Calculated properties

formula	space group	case	functional	remark	volume [Å^3/atom]	observed
ordered SiS₀.₅Se₁.₅	C2	-	r2SCAN	-	25.5	-
ZnHg4Se5	I-4m2	-	r2SCAN	-	28.1	-
WCo₂	Fd3̄m	-	LDA	doubtful	11.4	-
Hf2Se3Te	P3m1	-1.5% uniaxial strain along [1-100]	HSE06+D3(BJ)	-	24.5	-
ordered KAuSe₀.₅Te₀.₂₅S₀.₂₅	Imm2	-	HISS	-	31.7	-
RbAg₃Se₂	P3̄m1	-	PBEsol	-	29.8	RbAg3Se2 (C2/m): volume = 24.75 Å³/atom (diffraction)
Mg₃N₂	P6₃/mmc	-	SG4	-	12.5	-
Pt₅In	P6̄2m	-	r2SCAN	-	16.0	-
In₂SeMoO₈	Cmmm	-	r2SCAN+D3(BJ)	-	11.9	-
RaCd₂Sb₂	P3̄m1	pressurized to 4 GPa	r2SCAN-L	-	31.3	-
LaScO3	P21/m	-	PET-OMat-S (machine-learned potential)	-	16.3	LaScO3 (Pnma): volume = 13.31 Å³/atom (diffraction)
ordered Rb₀.₅K₀.₅ZnSb	P3̄m1	-	LDA	-	30.2	-
chalcopyrite BeGeP₂	-	-	r2SCAN	-	17.5	-
Rb₂CdF₄	I4/mmm	-	HSE06	-	19.8	-
TiRu₅Si₄	P4/mmm	-	HSE06	-	12.6	-
MgSe	Cmc21	-	LDA	-	25.3	-
K₂CdO₂	I4/mmm	-	LDA	-	19.3	K2CdO2 (Pbcn): volume = 19.20 Å³/atom (diffraction)
ordered Mg₀.₅Zn₀.₅Se₀.₅Te₀.₅	Cc	-	HSE06	-	27.9	-
ε-InSe	P-6m2	-1% uniaxial strain along [0001]	r2SCAN+D3(BJ)	-	29.3	-
Cs4Zn2SnSi	Amm2	-	LDA	-	37.1	-
In2S	P-3m1	-	r2SCAN	-	25.6	-
CsRb₂VO₄	I4̄2m	pressurized to 2.5 GPa	PBEsol	-	20.0	-
Ti₂C	P3̄m1	-	r2SCAN+SOC	-	13.3	-
HfWS₂Se₂	C2/m	-	rVV10	-	21.9	-
PtRhB₂	I4̄m2	pressurized to 4.5 GPa	AM05	-	12.9	-
MgLaAl₂	P4/mmm	-	r2SCAN	-	23.7	-
ordered GaSb₀.₂₅As₀.₇₅	P4̄3m	-	GFN1-xTB (tight binding)	-	25.3	-
Cd2SnS3	P-3m1	-	LDA	-	20.3	-
HfRuCoSi	F4̄3m	-	r2SCAN	-	13.9	-
AlPdNiIn	F4̄3m	-	HSE06	-	14.8	-
NiCuN	P4/nmm	pressurized to 12 GPa	CHGNet 0.3.0 (machine-learned potential)	-	9.0	-
ScZnRhO₄	Imma	-	MACE-MPA-0 (machine-learned potential)	-	11.8	-